r2SCAN gives a neutral In$_{\mathrm{Sr}}$ center in SrIn$_2$N$_2$ in P6$_3$/mmc (40-atom cell, from the pure elements) (remark: doubtful) a defect formation energy of 3.2 eV. PBEsol gives Zr3NiO in Cmcm a density of states within about 0.4 eV of the Fermi level of 0.686 states/eV per atom. PET-OMat-S (machine-learned potential) predicts that a Hf$_{\mathrm{Zr}}$ center (13-fold site) in Zr$_3$AgZn$_2$ in P4/mmm (1 in 12) has a substitution energy of 0.2 eV. TM predicts that a neutral Ga interstitial in Mg6InGa5 in C2/m (24-atom cell) has a density of states within about 0.4 eV of the Fermi level of 0.357 states/eV per atom. r²SCAN+SOC predicts that a Ga$_{\mathrm{Zn}}$ center (site 2 of 3) in Ca$_5$Zn$_3$ in Fmmm (1 in 12) has a density of states within about 0.4 eV of the Fermi level of 0.811 states/eV per atom. LDA predicts that Fe$_6$Ga$_2$B in P31m has a density of states within about 0.4 eV of the Fermi level of 0.859 states/eV per atom, a spin polarisation near the Fermi level of -35.00 % and a largest spin moment on one atom of 2.254 μB. r2SCAN gives CdHg$_2$SeTe$_2$ (100) in Cmc2$_1$ (20.2 Å film) an electron affinity of 4.7 eV. PBEsol gives SrRhCoAs$_2$ (100) in I-4m2 (5.9 Å film) a calculated band gap of 0.0 eV. r2SCAN predicts that a Ru$_{\mathrm{Rh}}$ center in RhIrAl$_4$ in P4/mmm (1 in 4) has a lattice constant a of 4.243 Å, a lattice constant c of 5.597 Å, a mean distance from the doped site to its 10 nearest neighbours of 2.587 Å and a change in volume per atom of 0.020 %. HSE06 predicts that the (100) surface of Fe2Pd3Ni in C2/m (7.9 Å film) has a work function of 4.1 eV. r2SCAN gives Al substituting for Ti in ZnTiF6 in P-31c (1 in 6) a lattice constant a of 4.919 Å, a lattice constant c of 9.142 Å, a mean distance from the doped site to its 6 nearest neighbours of 1.811 Å and a change in volume per atom of -2.563 %. HSE06 predicts that an As$_{\mathrm{N}}$ center in Ga$_3$AlN$_3$P in R3m (8.33% As) has a calculated widest gap near the Fermi level of 0.451 eV and a calculated gap between filled and empty levels of 0.451 eV. HSE06 predicts that Si substituting for Ga (11-fold site) in Mg7Ga4 in P-6m2 (1 in 12) has a substitution energy of 0.2 eV. PET-OMat-S (machine-learned potential) predicts that a Zn$_{\mathrm{Si}}$ center (site 3 of 3) in Ca$_2$RhPt$_3$Si$_4$ in C222 (1 in 12) has a substitution energy of 0.9 eV. PBEsol gives NaCoNi$_2$O$_6$ (010) in C2/m (12.5 Å film) a largest spin moment on one atom of 0.695 μB. r2SCAN gives the (10-10) surface of wurtzite BP in P63mc (8.3 Å film) a mean distance to the nearest neighbour of 1.901 Å, a distance between the film's outermost nuclei of 6.465 Å and a shortest distance between two atoms of 1.825 Å. PBEsol predicts that a neutral C$_{\mathrm{i}}$ center in CuMn$_2$Ge$_2$ in Pmma (30-atom cell) has a density of states within about 0.4 eV of the Fermi level of 0.593 states/eV per atom, a spin polarisation near the Fermi level of -13.76 %, a net spin moment of the cell of 17.8 μB and a largest spin moment on one atom of 2.015 μB. r2SCAN gives Ga substituting for In (5-fold site) in CaAg2In2 in Fmmm (1 in 12) a density of states within about 0.4 eV of the Fermi level of 0.417 states/eV per atom. PBEsol gives CaNi$_2$In$_2$ (110) in C2/m (11.1 Å film) a surface energy of 1.1 J/m². HSE06 predicts that the (001) surface of ScIrAl2 in Cmcm (7.0 Å film) has a work function of 4.0 eV. HSE06 gives a (110) slab of HgTl (about 11 Å thick) a calculated band gap of 0.0 eV. PBEsol gives a neutral Se vacancy in a sheet of NiSe2 (36-atom cell, Se-rich) a defect formation energy of 0.9 eV. HSE06 predicts that a trigonal ordered Rb0.5K2.5P(11-20) slab in P3m1, no. 156 (5.7 Å film) has a calculated band gap of 0.4 eV. rev-vdW-DF2 gives Nb$_2$MoWS$_6$Se$_2$ in P1 an energy of formation of -1.0 eV per atom. PBEsol predicts that LaAuSi in P-6m2 has an energy of formation of -0.9 eV per atom. LDA gives a neutral B-on-Ni antisite in Y2IrNiB2N2 in P-4m2 (32-atom cell, from the pure elements) (remark: doubtful: it includes the strain energy of another functional's geometry) a defect formation energy of 2.2 eV. LDA predicts that a Bi$_{\mathrm{As}}$ center in a sheet of Ni$_5$AsTe$_2$ (1 in 4) has a work function of 4.2 eV. LDA gives a neutral V$_{\mathrm{Ge}}$ center (site 1 of 3) in SnGe in P2$_1$ (24-atom cell, Sn-rich) (remark: doubtful: it includes the strain energy of another functional's geometry) a defect formation energy of 1.6 eV. OFR2 gives a P$_{\mathrm{S}}$ center (site 1 of 3) in HfPt$_2$S$_3$Se$_3$ in P3m1 (1 in 12) (remark: doubtful: the moment doesn't fit the electron count, so bands are partly filled on this k-mesh) a net spin moment of the cell of 0.568 μB and a largest spin moment on one atom of 0.059 μB. HISS gives RaCa$_2$As$_2$ (11-20) in P-3m1 (4.9 Å film) an ionization potential of 3.9 eV. Experimentally, undoped LaHfNO2 (Pnma) has a band gap of 3.35 eV. r²SCAN+D3(BJ)-ATM gives P substituting for N in LaHfNO2 in I212121 (1 in 6) a calculated widest gap near the Fermi level of 2.176 eV and a calculated gap between filled and empty levels of 2.176 eV. PET-OMAD-S (machine-learned potential) gives AgInBi in Immm an energy of formation of 0.0 eV per atom.